First-principles data

Formula, Symmetry, Case, Method, Remark, Result, experimental value
Cd4MgZnN4, P4/nmm, 2 + 2 superlattice, SevenNet-l3i5 (machine-learned potential), -, K0 84 GPa, -
YTaGe2, Pmc2_1, -, PBE, -, calculated band gap 0.00 eV, -
SnPbSi2CGe3, Pmm2, 1 + 1 superlattice, MACE-MPA-0 (machine-learned potential), -, VRH shear modulus G 10.12 GPa; E_VRH 28.29 GPa; largest normal-mode wavenumber at the simulation cell's Brillouin-zone center 579.7 cm⁻¹; νH 0.398; longitudinal wave velocity of the polycrystalline aggregate 3.228 km s⁻¹; transverse elastic wave velocity in the polycrystal 1.329 km s⁻¹, -
TaS2, -, "sheet, two layers, parallel, S over Ta", LDA, -, density of states within about 0.2 eV of the Fermi energy 0.537 states/eV per atom, -
Pb2HfTiN4, Cm, 1 + 1 superlattice, r2SCAN, -, me* 0.47 mₑ, -
Mn2Co2SbAs, P-4m2, 1 + 1 superlattice, PET-OMat-S (machine-learned potential), -, VRH shear modulus G 56.59 GPa; E_VRH 148.6 GPa; νH 0.313; longitudinal wave velocity of the polycrystalline aggregate 5.177 km s⁻¹; transverse elastic wave velocity in the polycrystal 2.702 km s⁻¹; θD from elastic constants 363.7 K, -
HgGeSe2, -, sheet, LDA, doubtful, ionization potential (IP) 5.73 eV, -
ZnCdC2O6, R-3, 1 + 1 superlattice, PBEsol, -, hole effective mass mh* harmonically averaged over directions 1.684 mₑ, -
Cd4S2TeSe, Pm, 1 + 1 superlattice, PBEsol, doubtful: the gap is so narrow that the bands may be inverted, hole effective mass mh* harmonically averaged over directions 0.147 mₑ, -
InS, -, 2D sheet, LDA, -, calculated band gap 1.68 eV, -
Hf2SnSiO8, P-1, 1 + 1 superlattice, PBE, -, formation energy per atom -2.66 eV atom⁻¹, -
BaSrMn2O6, P-6m2, 1 + 1 superlattice, HSE06, -, calculated band gap 2.73 eV, -
Ta, Im-3m, -, LDA, -, V/N 17.2 A^3/atom, volume = 18.06 Å³/atom (diffraction)
WMoSe2S2, P3m1, 2 + 2 superlattice, AM05, doubtful: it includes the strain energy of another functional's geometry, formation energy per atom -0.73 eV atom⁻¹, -
Ge2SnSiO8, P1, 1 + 1 superlattice, PBEsol, -, ρ_calc 3.821 g/cm3; average nearest-neighbor distance 1.731 angstrom; a-axis length 4.933 angstrom; length of lattice vector b 5.012 angstrom; lattice parameter c 7.382 angstrom; average distance between Si and its 4 nearest neighbours 1.643 angstrom, -
YAlSi, Cmcm, -, rSCAN, doubtful: it includes the strain energy of another functional's geometry, formation energy per atom -0.70 eV atom⁻¹, -
PtAg2Au2, P2/m, 1 + 1 superlattice, EAM (force field), -, K0 151 GPa, -
Co2Pd2BiSbAs2, Pmm2, 2 + 2 superlattice, PET-OMat-S (machine-learned potential), -, formation energy per atom -0.16 eV atom⁻¹, -
Cd4TeSSe2, P3m1, 1 + 1 superlattice, PBEsol, -, K0 50 GPa, -
Bi2ScFeO6, R3, 2 + 2 superlattice, AM05, -, total magnetic moment per atom 0.50 μB/atom, -
PdPtBiSn, P-6m2, 2 + 2 superlattice, PET-OMAD-S (machine-learned potential), -, V/N 21.1 A^3/atom, -
Ca4AsPO, I4mm, 3 + 3 superlattice, PBEsol, -, ρ_calc 3.087 g/cm3; average nearest-neighbor distance 2.530 angstrom; a-axis length 4.483 angstrom; lattice parameter c 45.32 angstrom; average distance between P and its 9 nearest neighbours 3.087 angstrom; average distance between As and its 9 nearest neighbours 3.120 angstrom, -
Yb2RbTlS2Se2, R3m, 1 + 1 superlattice, MACE-MPA-0 (machine-learned potential), -, K0 30 GPa, -
PdBrCl, P2/c, 2 + 2 superlattice, LDA, doubtful: the gap is so narrow that the bands may be inverted, me* 0.63 mₑ, -
MoTe2, -, "2D sheet, two layers, turned 180°, Te over Mo", PBEsol, -, ionization potential (IP) 3.89 eV, -
TiTaWVC2, Pm, 2 + 2 superlattice, optB88-vdW, -, V/N 12.5 A^3/atom, -
Al2SbAs, Pmn21, 2 + 2 superlattice, PET-MAD-S 1.6 (machine-learned potential), -, VRH shear modulus G 33.47 GPa; E_VRH 84.18 GPa; νH 0.258; HV (empirical estimate) 5.054 GPa; longitudinal wave velocity of the polycrystalline aggregate 5.067 km s⁻¹; transverse elastic wave velocity in the polycrystal 2.896 km s⁻¹, -
CrPCl, -, "2D sheet, two layers, turned 180°, P over Cr", LDA, -, maximum local spin moment 2.155 μ_B, -
WS2, -, 2D sheet, optB88-vdW, -, ionization potential (IP) 5.96 eV, -
AgAuCu2Sn2, I4mm, 1 + 1 superlattice, LAK, -, density of states within about 0.4 eV of the Fermi energy 0.318 states/eV per atom, -
PtSSe, -, "2D sheet, two layers, turned 180°, Se over Se", LDA, doubtful, electron affinity 5.44 eV, -
AgGaO2, P3m1, -, PBEsol, -, formation energy per atom -0.99 eV atom⁻¹, -